Computed values

When HgIn2Te4 (I-42m) is measured, the bulk modulus is 29.9 GPa (defect stannite, single crystal, 77 K, ultrasonic). Within r2SCAN+rVV10, Reuss's bound at 300 K, HgIn2Te4 (I-42m) is found to have a bulk modulus of 29 GPa.
As measured, GaNdO3 (Pnma) has a = 5.498 Å (295 K, X-ray Bond method, on the paper's own axes). orthorhombic perovskite GaNdO3 was studied in optB86b-vdW, where its lattice constant a equals 5.563 Å, its lattice constant b equals 7.750 Å and its lattice constant c equals 5.442 Å.
In the lab, Bi2Ga4O9 (Pbam) shows a bulk modulus of 102 GPa (synchrotron powder XRD in diamond anvil cell). Bi2Ga4O9 (Pbam) was studied in LDA, where its bulk modulus equals 104 GPa.
blue gold (In2Au) was studied in RPBE, where its bulk modulus equals 45 GPa.
Within revPBE, ZnY2BaO5 (Pnma) is found to have a computed band gap of 3.2 eV.
Measurements on IrGe (Pnma) find a volume of 15.37 Å³/atom (diffraction). Within HSEsol, IrGe (Pnma) is found to have a volume of 15 Å³ per atom.
In experiments on NaCl (Fm-3m), the formation enthalpy is -411 kJ/mol (298 K, thermochemical table). NaCl was studied in B3LYP, where its energy of formation equals -2.0 eV per atom.
In experiments on MnV2O4 (Fd-3m), the ordered moment is 4.2 μB (for Mn, roughly, at 5 K, by neutron diffraction, on a powder) and the ordered moment is 1.3 μB (for V, roughly, at 5 K, by neutron diffraction, on a powder). Within LAK, MnV2O4 (Fd-3m) is found to have a spin moment of Mn of 3.98 μB and a spin moment of V of 1.56 μB.
In experiments on InMnNi2 (Fm-3m), the ordered moment is 0.34 μB (for Ni, 15 K, XMCD) and the ordered moment is 3.7 μB (for Mn, 15 K, XMCD). Heusler InMnNi2 was studied in revPBE, where its spin moment of Ni equals 0.35 μB and its spin moment of Mn equals 3.62 μB.
Measurements on FeBO3 (R-3c) find an ordered moment of 4.7 μB (for Fe, 77 K). calcite-type FeBO3 was studied in optB86b-vdW, where its spin moment of Fe equals 3.68 μB.
As measured, TbN (Fm-3m) has a volume of 15.01 Å³/atom (diffraction). TbN (Fm-3m) was studied in optB88-vdW, where its volume equals 15 Å³ per atom.
When NbN (Fm-3m) is measured, a = 4.39 Å (cubic, 298 K). Within r2SCAN+D4, rocksalt NbN is found to have a lattice constant a of 4.400 Å.
Experimentally, TiMnO3 (R-3) has a volume of 10.89 Å³/atom (diffraction). Within r²SCAN, pyrophanite (TiMnO3) (R-3) is found to have a volume of 11 Å³ per atom.
In experiments on Ba2B10O17 (P-1), the volume is 10.64 Å³/atom (296 K, diffraction). Within RPBE, Ba2B10O17 (P-1) (remark: it relaxed far from the starting structure) is found to have a volume of 12 Å³ per atom.
Within PBE, C15 Rh2La is found to have an energy of formation of -0.7 eV per atom.
Within HSE06, BaSm2CuO5 (Pnma) (remark: 4f levels left out) is found to have a computed least direct gap of 3.75 eV.